DFT results

According to PBEsol, trigonal Si₄Ge₃Sn (P3m1) has a lattice constant a of 3.993 Å and a lattice constant c of 13.18 Å.
According to LDA, orthorhombic magnesium silicon nitride (Pna2₁) has a lattice constant a of 5.246 Å, a lattice constant b of 6.421 Å and a lattice constant c of 4.960 Å. Experiment gives it a = 5.272, b = 6.473, c = 4.986 Å (300 K, time-of-flight neutron powder diffraction, on the paper's own axes).
According to r2SCAN, B substituting for Zn (site 3 of 3) in Zn4GeSi3N8 (P-4) (1 in 8) has a lattice constant a of 4.422 Å, a lattice constant c of 8.329 Å, a mean distance from the doped site to its 4 nearest neighbours of 1.648 Å and a change in volume per atom of -3.166 %.
At the PBE level, Cd3Mn2Te5 (Cm) shows a lattice constant a of 8.004 Å, a lattice constant b of 4.621 Å and a lattice constant c of 18.91 Å.
At the PBEsol level, a C dopant on a N site (next to 4 Y) in trigonal Y₂GaN₃ (P3m1) (substitution level 1/12) shows a lattice constant a of 3.539 Å, a lattice constant c of 8.765 Å, a mean distance from the doped site to its 4 nearest neighbours of 2.304 Å and a change in volume per atom of 0.806 %.
At the r2SCAN level, an Al dopant on a Si site in orthorhombic Ge₇Si (Pmn2₁) (substitution level 1/4) shows a lattice constant a of 3.987 Å, a lattice constant b of 13.17 Å, a lattice constant c of 6.875 Å, a mean distance from the doped site to its 4 nearest neighbours of 2.447 Å and a change in volume per atom of 0.695 %.
According to PBEsol, monoclinic CdSbS₂Br (C2/m) has a lattice constant a of 12.84 Å, a lattice constant b of 3.923 Å, a lattice constant c of 9.484 Å and a β of the conventional cell of 91.41 °. When it is measured, a = 12.938 Å (293.15 K, X-ray diffraction, on the paper's own axes).
At the r2SCAN level, a Pt dopant on a Ru site in B2 ruthenium aluminide (Pm-3m) (substitution level 1/16) shows a lattice constant a of 2.985 Å, a mean distance from the doped site to its 8 nearest neighbours of 2.626 Å and a change in volume per atom of 0.230 %.
At the PBE level, trigonal NiPtCo (P3m1) shows a lattice constant a of 2.659 Å, a lattice constant c of 6.300 Å, a density of 13.47 g/cm³, a mean distance to the nearest neighbour of 2.522 Å and a shortest distance between two atoms of 2.453 Å.
At the r2SCAN level, alpha-lead difluoride shows a lattice constant a of 6.408 Å, a lattice constant b of 3.880 Å, a lattice constant c of 7.666 Å, a density of 8.545 g/cm³, a mean distance to the nearest neighbour of 2.440 Å and a shortest distance between two atoms of 2.434 Å. In experiments on PbF2 (Pnma), a = 6.44, b = 3.899, c = 7.651 Å (diffraction, on the paper's own axes) and the density is 8.52 g/cm³ (α, ambient).
At the PBEsol level, a S dopant on an As site in orthorhombic MgCaAsI (Pmm2) (substitution level 1/8) shows a lattice constant a of 4.491 Å, a lattice constant b of 4.694 Å, a lattice constant c of 6.723 Å, a mean distance from the doped site to its 4 nearest neighbours of 2.593 Å and a change in volume per atom of -0.973 %.
According to PBE, tetragonal γ-lithium metaaluminate has a lattice constant a of 5.215 Å, a lattice constant c of 6.289 Å, a density of 2.560 g/cm³, a mean distance to the nearest neighbour of 1.817 Å and a shortest distance between two atoms of 1.769 Å. In experiments on it, a = 5.169, c = 6.268 Å (γ) and the density is 2.55 g/cm³ (γ).
According to r2SCAN, cubic NaCsSe (F-43m) has a lattice constant a of 7.867 Å, a density of 3.204 g/cm³, a mean distance to the nearest neighbour of 3.406 Å and a mean distance from Cs to its 4 nearest neighbours of 3.406 Å.
According to PBEsol, a P dopant on a N site (site 2 of 2) in monoclinic Hf₅C₂N₃ (C2/m) (substitution level 1/9) has a lattice constant a of 5.636 Å, a lattice constant b of 3.251 Å, a lattice constant c of 13.37 Å, a mean distance from the doped site to its 6 nearest neighbours of 2.453 Å and a change in volume per atom of 3.307 %.
At the r2SCAN level, HfTaNb4N6 (Pm) shows a lattice constant a of 2.995 Å, a lattice constant b of 5.565 Å and a lattice constant c of 7.914 Å.
According to PBEsol, MnP-type rhodium germanide has a lattice constant a of 5.662 Å, a lattice constant b of 3.280 Å, a lattice constant c of 6.431 Å, a density of 9.763 g/cm³, a mean distance to the nearest neighbour of 2.465 Å and a shortest distance between two atoms of 2.465 Å. In experiments on RhGe (Pnma), a = 5.7, b = 3.25, c = 6.48 Å (diffraction, on the paper's own axes) and the density is 9.7 g/cm³ (calculated from X-ray cell).
According to PBEsol, monoclinic Ga₄InN₅ (C2/m) has a lattice constant a of 5.277 Å, a lattice constant b of 3.048 Å, a lattice constant c of 12.61 Å, a density of 7.670 g/cm³, a mean distance to the nearest neighbour of 2.140 Å and a mean distance from Ga to its 6 nearest neighbours of 2.130 Å.
According to PBE, matlockite-type BaFCl has a lattice constant a of 4.427 Å, a lattice constant c of 7.320 Å, a density of 4.440 g/cm³, a mean distance to the nearest neighbour of 2.861 Å and a shortest distance between two atoms of 2.672 Å. Experimentally, BaFCl (P4/nmm) has a = 4.39, c = 7.23 Å (E0_1 type) and a density of 4.51 g/cm³ (tetragonal, 291 K).
At the PBE+D3(BJ) level, Sb2SeTe2 (R3m) shows a lattice constant a of 4.195 Å, a lattice constant c of 29.07 Å, a density of 6.497 g/cm³, a mean distance to the nearest neighbour of 2.954 Å and a mean spacing of the layers of 9.691 Å.
At the PBE level, a C dopant on a N site (next to 6 Ta) in hexagonal W₃Ta₂N₅ (P-6m2) (20% C-doped) shows a lattice constant a of 2.929 Å, a lattice constant c of 14.44 Å, a mean distance from the doped site to its 6 nearest neighbours of 2.222 Å and a change in volume per atom of 1.181 %.
According to PBEsol, a Ta dopant on a Hf site in tetragonal HZO (HfZrO₄) (P-4m2) (substitution level 1/4) has a lattice constant a of 3.577 Å, a lattice constant c of 5.110 Å, a mean distance from the doped site to its 4 nearest neighbours of 1.977 Å and a change in volume per atom of -0.433 %.
At the PBE level, a S dopant on a Cl site in rock-salt silver(I) chloride (12.5% S-doped) shows a lattice constant a of 5.624 Å, a mean distance from the doped site to its 6 nearest neighbours of 2.554 Å and a change in volume per atom of 0.825 %.
According to PBE, a C dopant on a N site in rhombohedral AlGaN₂ (R-3m) (7.14% C-doped) has a lattice constant a of 2.961 Å, a lattice constant c of 14.53 Å, a mean distance from the doped site to its 6 nearest neighbours of 2.089 Å and a change in volume per atom of 1.116 %.
According to PBEsol, Bi substituting for Te in ZnTe (P6422) (16.7% Bi) has a lattice constant a of 4.246 Å, a lattice constant c of 9.784 Å, a mean distance from the doped site to its 4 nearest neighbours of 2.757 Å and a change in volume per atom of 1.039 %.
At the PBEsol level, trigonal InBNSb (P3m1) (at a (0001) biaxial strain of -1.2%, indices referred to the ordered structure's axes) shows a lattice constant a of 3.555 Å and a lattice constant c of 6.146 Å.
According to r2SCAN, a Hf dopant on a vanadium site in orthorhombic chromium orthovanadate (Cmcm) (25% Hf-doped) has a lattice constant a of 5.618 Å, a lattice constant b of 8.372 Å, a lattice constant c of 5.998 Å, a mean distance from the doped site to its 4 nearest neighbours of 1.926 Å and a change in volume per atom of 1.911 %.
At the PBEsol level, MgSiO3 (C2/m) shows a lattice constant a of 10.69 Å, a lattice constant b of 2.801 Å, a lattice constant c of 6.327 Å and a β of the conventional cell of 104.7 °.
At the r2SCAN level, monoclinic Ag₃CsS₂ (C2/m) shows a lattice constant a of 16.15 Å, a lattice constant b of 4.325 Å and a lattice constant c of 9.121 Å. When it is measured, a = 16.175, b = 4.325, c = 8.98 Å (Guinier powder X-ray diffraction, on the paper's own axes).
According to PBE+D3(BJ), a Si dopant on a Ga site (site 5 of 6) in triclinic Ga₃InTeSe₃ (P1) (substitution level 1/12) has a lattice constant a of 3.927 Å, a lattice constant b of 6.787 Å, a lattice constant c of 16.60 Å, a mean distance from the doped site to its 4 nearest neighbours of 2.412 Å and a change in volume per atom of -0.374 %.
At the PBEsol level, a Cd dopant on an In site in rhombohedral GaInO₃ (R3c) (substitution level 1/8) shows a lattice constant a of 5.275 Å, a lattice constant c of 13.81 Å, a mean distance from the doped site to its 6 nearest neighbours of 2.259 Å and a change in volume per atom of 0.250 %.
According to PBE, monoclinic Pt₄Si₃Ge (Pm) (at a (001) biaxial strain of -3%, indices referred to the ordered structure's axes) has a lattice constant a of 5.538 Å, a lattice constant b of 3.539 Å and a lattice constant c of 6.250 Å.
At the PBE level, fcc iron (Fm-3m) shows a lattice constant a of 3.479 Å, a density of 8.809 g/cm³, a mean distance to the nearest neighbour of 2.460 Å and a shortest distance between two atoms of 2.460 Å. In experiments on Fe (Fm-3m), a = 3.65 Å (γ) and the density is 7.65 g/cm³ (γ, fcc, high-temperature phase).